Calculated properties

crystal & symmetry & case & theory & remark & average volume per atom [Å³ per atom] & measured \\
\hline
PdPt5Ag2 & No. 71 & -0.8% uniaxial strain parallel to [001] & PET-OMat-S (machine-learned potential) & - & 15.9 & - \\
CaInICl2 & No. 36 & - & r2SCAN meta-GGA & - & 32.8 & - \\
SiO2 & Cc & -0.8% biaxial strain in the (010) plane & MACE-MPA-0 (machine-learned potential) & - & 15.6 & unstrained SiO2 (Cc): volume 14.74 Å³/atom (diffraction) \\
RuRh2Pt & No. 119 & +0.5% uniaxial strain parallel to [001] & mBEEF & - & 13.7 & - \\
SrMg3Cu2 & No. 191 & - & rev-vdW-DF2 & - & 22.0 & - \\
Ba2La4SO7 & R3m & +1.5% biaxial strain in the (0001) plane & PET-OMAD-S+D3(BJ) (machine-learned potential) & - & 20.6 & - \\
LiHg2BSe4 & No. 82 & +3% equibiaxial strain in (001) & HSE06 hybrid DFT & - & 23.5 & - \\
Be2SSe & No. 122 & -0.8% uniaxial strain parallel to [100] & PET-OMAD-S+D3(BJ) (machine-learned potential) & - & 15.0 & - \\
Ga4P3As & R-3m & - & MACE-MPA-0 (machine-learned potential) & - & 17.3 & - \\
NbTiGe2 & No. 10 & - & r²SCAN+SOC & - & 16.4 & - \\
half-Heusler TaIrGe & - & - & r2SCAN meta-GGA & - & 17.9 & - \\
MgSc2Ta & No. 65 & - & HSE12s & doubtful: it relaxed to a cell whose proportions differ from the given one's by over 8% & 22.3 & - \\
SrAu2SiS3Se & No. 1 & - & r²SCAN0+SOC & - & 24.8 & - \\
Au2SnS3 & No. 9 & - & HISS+SOC & - & 25.5 & - \\
BaScZn & No. 123 & - & r²SCAN+SOC & - & 29.4 & - \\
Zr2ZnIn & No. 139 & - & MACE-MPA-0 (machine-learned potential) & - & 20.4 & - \\